When conduction electrons in tetragonal LiYF4 is calculated with HSE06 + SOC, the thermopower S with 1e+18 carriers/cm³ at 900 K is -759 μV/K, the thermopower S with 1e+19 carriers/cm³ at 900 K is -561 μV/K, the thermopower S with 1e+20 carriers/cm³ at 900 K is -367 μV/K and the thermopower S with 1e+21 carriers/cm³ at 900 K is -200 μV/K. When Sr2MgPd4Sb3 (P-4m2) is calculated with r²SCAN, the elastic stiffness C44 is 14.2 GPa. We ran r²SCAN on Fe3Al (I4/mmm) and found that its compression modulus is 156 GPa. In experiments on Fe3Al (Fm-3m), the bulk modulus is 147 GPa (sound velocities). When an orthorhombic barium titanate (100)/bismuth oxysulfide (011) junction is calculated with r²SCAN+rVV10 with HSE06 band edges (remark: this method missed its lab check), the conduction band offset (BaTiO3 relative to Bi2O2S) is 1.25 eV. We ran r²SCAN+rVV10 on Ni3Sn4 (001) deposited on cuprous oxide (110) (remark: this method failed a lab check: work of separation) and found that its work of separation W_sep is 1.68 J m-2. We ran r²SCAN+rVV10 on Sr4AsSe2 (Cmcm) and found that its E_form is -1.77 eV atom⁻¹. We ran r²SCAN on Pd14PtTe (Amm2) and found that its principal EFG component V_zz at the Pt site is 14.4 ×10²¹ V/m² and its Pt quadrupolar asymmetry parameter η_Q is 0.02. When NiRh4Pd (P4/mmm) is calculated with r²SCAN + SOC, the orbital magnetic moment of palladium with spins along c is 0.031 μ_B and the orbital moment μ_L of Pd with magnetisation parallel to [110] is 0.020 μ_B. We ran r²SCAN on Sr3GaAl (Pmmn) and found that its density of states at the Fermi energy is 0.47 per eV per atom. We ran DD-RSH-CAM on V_{Cu} in stannite Cu2HgSiTe4 and found that its acceptor ionization energy (0/−) is 0.02 eV and its acceptor level (0/−) below E_c is 1.09 eV. We ran r²SCAN + SOC on FePt2Cu2 (C2/m) and found that its μ_orb of Fe (spins ∥ b) is 0.050 μ_B, its μ_orb of Pt (spins ∥ b) is 0.062 μ_B, its μ_orb of Cu (spins ∥ b) is -0.001 μ_B, its Fe orbital moment for magnetization along [1 0 0.86] is 0.075 μ_B, its Pt orbital moment for magnetization along [1 0 0.86] is 0.068 μ_B and its Cu orbital moment for magnetization along [1 0 0.86] is -0.003 μ_B. We ran r²SCAN on LuNi4P2 (P4_2/mnm) and found that its width of the energy range where the principal components of Re ε differ in sign is 0.00 eV.